## GaAl7 (Cmmm), neutral Ga-on-Al antisite (next to 12 Al), 32-atom cell, Ga-rich
PBE results
remark: doubtful: it includes the strain energy of another functional's geometry
formation energy E_f: 0.18 eV

## GaZnAlO4 (R3m)
HSE06@PBE results
computed maximum gap around the Fermi energy: 3.854 eV
computed HOMO-LUMO energy gap ΔE_HL: 3.854 eV

## trigonal ordered Cd₀.₅Zn₀.₅S (P3m1, trigonal)
PET-OMat-S (machine-learned potential) results
ΔH_f: -0.70 eV atom⁻¹

## 2H-molybdenum disulphide (P6₃/mmc, hexagonal)
MS2 results
computed maximum gap around the Fermi energy: 0.987 eV
computed HOMO-LUMO energy gap ΔE_HL: 0.987 eV

## tetragonal WSi2 (I4/mmm)
PBEsol results
ΔH_f: -0.44 eV atom⁻¹
expt.: formation enthalpy = -22.2 kcal/mol (298 K)

## GaInAsSb (R3m), neutral As vacancy, 28-atom cell, from the pure elements
PBEsol results
remark: doubtful: it includes the strain energy of another functional's geometry
formation energy E_f: 2.73 eV

## alpha-tin monoxide (P4/nmm, tetragonal), 2D form, 4L
PBE+D3(BJ) results
ionisation energy: 4.19 eV
expt.: SnO (P4/nmm): ionisation energy = 4.65 eV (film, p-type, measured in air, photoelectron spectroscopy in air)

## Mn2Fe3 (Fmmm), (010) surface, 5.9 Å film
optB88-vdW results
remark: doubtful
computed band gap: 0.00 eV

## scheelite-type PbWO4 (I41/a), (001) surface, 8.9 Å film
PBEsol results
ionisation energy: 6.98 eV

## orthorhombic Ru₂LaKO₆ (Amm2, orthorhombic)
PBEsol results
computed HOMO-LUMO energy gap ΔE_HL: 0.000 eV

## beta-magnesium chloride, 2D form, 1-layer
PBE0 results
ionisation energy: 9.63 eV

## PtS2 (P-3m1), sheet, 4 layers
LDA results
computed band gap: 0.25 eV
expt.: PtS2 (1T layered, P-3m1): band gap = 1.03 eV (few layers, film, 3.8 nm, 77 K, STS)

## TaWC (P3m1), O substituting for C, 1 in 9
r2SCAN results
DOS near E_F (about ±0.4 eV): 0.382 states/eV per atom

## monoclinic SnTaS₂Se₂ (Pm, monoclinic), Cl_Se (next to 2 Sn and 1 Ta), substitution level 1/8
rev-vdW-DF2 results
substitution energy: -1.27 eV

## monoclinic titanium orthosilicate (C2, monoclinic), Nb_Ti, substitution level 1/6
PBEsol+U results
net magnetic moment of the simulation cell (spin only): 1 μ_B
largest single-site spin moment (m_max): 0.466 μ_B

## orthorhombic zinc silicate (Pbam, orthorhombic)
r2SCAN results
a: 4.926 Å
lattice parameter b: 9.319 Å
c: 2.773 Å
density: 5.813 g/cc
mean nearest-neighbor separation: 1.850 Å
shortest nearest-neighbor distance: 1.793 Å
expt.: Zn2SiO4 (willemite, R-3): density = 4 g/cm³